Calculated properties

Pb3Ge5 (space group Amm2), lattice parameters set to Sn3Ge5 values by mBEEF => computed band gap 0.00 eV
CsIO3 (space group R3m) by r²SCAN (remark: without LO-TO splitting) => highest zone-center phonon frequency 768 cm⁻¹
CuNaC2 (space group P4/mmm), -1% [100] uniaxial strain by r²SCAN => lattice constant c 4.913 Å, density 2.711 g/cm³, mean distance to the nearest neighbour 1.755 Å, shortest distance from C to its first shell of neighbours 1.244 Å, longest distance from C to its first shell of neighbours 1.244 Å, mean transverse strain 0.164 % [experiment: unstrained CuNaC2 (P4/mmm): c = 4.96 Å (X-ray powder diffraction)]
magnesium zirconium trioxide (space group R-3) by AM05 => volume 11.6 Å³ per atom
Al3In2AsP4 (space group R3m) by DFT-LDA => mean electron effective mass 0.36 electron masses
MnKF2Cl2 (space group P4/mmm) by r²SCAN => formation energy -2.33 eV per atom
Tl4Hg2ClF3 (space group C222) by HSE => computed band gap 2.15 eV
PbSn2GeSe8 (space group P2/m), shear strain of +1.5% between the [100] and [010] directions by rev-vdW-DF2 => density of states within about 0.4 eV of the Fermi level 0.549 states/eV per atom